Calculated properties

| Formula | Symmetry | Method | Result | lab value |
|---|---|---|---|---|
| rubidium potassium tin oxide RbK3SnO3 | P1 | r2SCAN meta-GGA | formation energy -1.41 eV/atom | - |
| Mn-Be-Al compound Mn2BeAl | Fm-3m | r2SCAN meta-GGA | volume 12.4 Å³/atom | - |
| tantalum platinum boride Ta5PtB2 | I4/mcm | DFT (PBE) | net magnetic moment 0.00 μB/atom | - |
| Nb2RhB2H | P4/mbm | r2SCAN meta-GGA | bulk modulus 272 GPa | - |
| BaHfSe3 | Pnma | HSE06 hybrid DFT | calculated band gap 1.60 eV | - |
| BC3 | R-3m | rev-vdW-DF2 | volume 10.1 Å³/atom | - |
| LiTh2Co3 | P63/mmc | r2SCAN meta-GGA | formation energy 0.09 eV/atom | - |
| potassium sodium gadolinium bromide KNa2GdBr6 | P2_1 | r2SCAN+rVV10 | density 3.92 g/cm³; energy above competing phases 24 meV/atom; cohesive energy 3.60 eV/atom | - |
| potassium scandium niobium oxide K3Sc4NbO10 | P1 | r2SCAN+rVV10 | net magnetic moment 0.00 μB/atom | - |
| β-Fe2O(PO4) | I4_1/amd | HSE06 hybrid DFT | volume 11.2 Å³/atom | volume 11.13 Å³/atom (17 K, diffraction) |
| PbFe4As10O22 | P-1 | r2SCAN+U+rVV10 | largest atomic moment 4.02 μB; magnetisation 0.00 T; lead of parallel spins over the best other order -17 meV per magnetic atom | - |
| KGeON | Pca2_1 | HSE06 hybrid DFT | calculated least direct gap 4.47 eV | - |